Computed values

When ZnCdAlGa3O8 [No. 2] is calculated with HSE06 hybrid DFT, the atomic volume is 10.6 Å³ per atom.
When In2Al5P3As4 [R3m] (-3% uniaxial strain along [0001]) is calculated with r²SCAN+D4, the atomic volume is 22.7 Å³ per atom.
We ran DFT (PBEsol) on Hf2Ti3Ir [No. 166] and found that its atomic volume is 17.5 Å³ per atom.
When La2Ge2Se [R-3m] is calculated with r2SCAN meta-GGA, the atomic volume is 26.1 Å³ per atom.
When SeO3 [No. 182] is calculated with optB88-vdW, the atomic volume is 9.7 Å³ per atom. Measurements on SeO3 (P-421c) find a volume of 15.32 Å³/atom (diffraction).
When Li6As2O6SeS [No. 146] is calculated with DFT (PBEsol), the atomic volume is 14.4 Å³ per atom.
We ran r²SCAN-L on half-Heusler MgPtSb [F-43m] and found that its atomic volume is 21.0 Å³ per atom.
We ran DFT-LDA on SrMgAl3 [No. 119] and found that its atomic volume is 22.4 Å³ per atom.